Simulation summary

Calculations on AsFCl2 (space group Cm) (at 4 GPa) with PBE0 yield a calculated energy gap of 4.59 eV. With DFT (r2SCAN), we obtain for orthorhombic Al6PdCo5 (space group Cmmm, no. 65) (uniaxially strained by +1% along [010]) a calculated energy gap of 0.00 eV. With hybrid DFT (HSE06), we obtain for B2 RuGa (space group Pm-3m) a calculated energy gap of 0.00 eV. Calculations on monoclinic C10H8N6 (space group P2_1/c, no. 14) (under +1.12% shear between [100] and [010]) with rVV10 yield a calculated energy gap of 2.82 eV. With hybrid DFT (HSE06), we obtain for VHf2SeS5 (space group Cm) (at 2 GPa) (remark: doubtful) a calculated energy gap of 0.40 eV. With hybrid DFT (HSE06), we obtain for orthorhombic CoFeSi (space group Pnma, no. 62) ((010) biaxial strain, ε = +1.2%) a calculated energy gap of 0.00 eV. Calculations on orthorhombic TaY2P3O (space group Immm, no. 71) with MVS yield a calculated energy gap of 0.00 eV. Calculations on monoclinic InTlK2Sb2 (space group Cm, no. 8) with hybrid DFT (HSE06) yield a calculated energy gap of 0.32 eV. Calculations on tetragonal GaAgS2 ((110) biaxial strain, ε = +1.6%) with vdW-DF yield a calculated energy gap of 1.31 eV. In the lab, unstrained GaAgS2 (chalcopyrite, I-42d) shows a band gap of 2.76 eV. With HISS, we obtain for FeAl (space group Pm-3m) (+2% uniaxial strain along [110], other dimensions held) a calculated energy gap of 0.00 eV. In the lab, unstrained FeAl (Pm-3m) shows a band gap of 0 eV (metallic, no gap). With hybrid DFT (HSE06), we obtain for tetragonal Cu3IrMg4 (space group P4/mmm, no. 123) a calculated energy gap of 0.00 eV. Calculations on InGaP2 (space group R3m) (R3m order with 25% unlike pairs) with hybrid DFT (HSE06) yield a calculated energy gap of 1.61 eV. As measured, Ga0.5In0.5P (alloy, F-43m) has a band gap of 1.9 eV (298 K, direct, random alloy (disordered Ga/In)). Calculations on triclinic FeS6F2 (space group P-1, no. 2) (moments aligned ferromagnetically) with r2SCAN0 yield a calculated energy gap of 3.41 eV. Calculations on tetragonal UNa2O4 (space group I4/mmm, no. 139) with hybrid DFT (HSE06) yield a calculated energy gap of 4.10 eV. Calculations on TlYbSe2 (space group P63/mmc) with LAK (remark: 4f levels left out) yield a calculated energy gap of 1.36 eV. Calculations on triclinic C12H14Cl4N4O2Pt (space group P-1, no. 2) (at a pressure of 4.5 GPa) with DFT (LDA) yield a calculated energy gap of 1.53 eV. Calculations on triclinic ZnCu2GeS3Te (space group P1, no. 1) (at a pressure of 6 GPa) with hybrid DFT (HSE06) yield a calculated energy gap of 1.21 eV. With WC, we obtain for trigonal MgCd3SSe3 (space group P3m1, no. 156) a calculated energy gap of 0.86 eV. With HISS, we obtain for monoclinic NbTa2TiS8 (space group P2/m, no. 10) (under +3.6% shear between [100] and [001]) a calculated energy gap of 0.00 eV. With hybrid DFT (HSE06), we obtain for orthorhombic Al3B2As5 (space group Imm2, no. 44) (cell parameters taken from Ga3B2As5) a calculated energy gap of 1.38 eV. Calculations on monoclinic Pb2Ge3C (space group Cm, no. 8) (cell parameters taken from Sn2Ge3C) with DFT-PBEsol yield a calculated energy gap of 0.00 eV. With rMGGAC, we obtain for orthorhombic NaCs3Se4 (space group Immm, no. 71) (cell parameters taken from Cs3NaTe4) a calculated energy gap of 1.48 eV. With HSE12, we obtain for monoclinic Hg5Zn3Se4Te4 (space group Cm, no. 8) a calculated energy gap of 0.43 eV. With HISS, we obtain for triclinic C16H4Cl4P4 (space group P-1, no. 2) (at a pressure of 1.5 GPa) a calculated energy gap of 0.00 eV. Calculations on Rb2CdGeSe4 (space group I-4) with GW (G₀W₀@r2SCAN) yield a calculated energy gap of 3.00 eV. Calculations on InAl4N2As3 (space group R3m) (on the lattice of InGa4N2As3) with hybrid DFT (HSE06) yield a calculated energy gap of 0.00 eV. Calculations on WMo4Si3 (space group I4/mcm) (+2.25% shear strain between [100] and [001]) with LAK yield a calculated energy gap of 0.00 eV. With hybrid DFT (HSE06), we obtain for orthorhombic PdBa (space group Pnma, no. 62) a calculated energy gap of 0.00 eV. With vdW-DF-C09, we obtain for orthorhombic Al5Ir4Ge (space group Cmmm, no. 65) a calculated energy gap of 0.00 eV. With hybrid DFT (HSE06), we obtain for triclinic C18H4I4N4S4 (space group P-1, no. 2) (at a pressure of 4 GPa) a calculated energy gap of 1.88 eV. Calculations on trigonal AlHgCsCl6 (space group P312, no. 149) with hybrid DFT (HSE06) yield a calculated energy gap of 4.16 eV. Calculations on monoclinic GaIn3PSb3 (space group Pm, no. 6) (cell parameters taken from In3GaAsSb3) with HSE12s yield a calculated energy gap of 0.16 eV.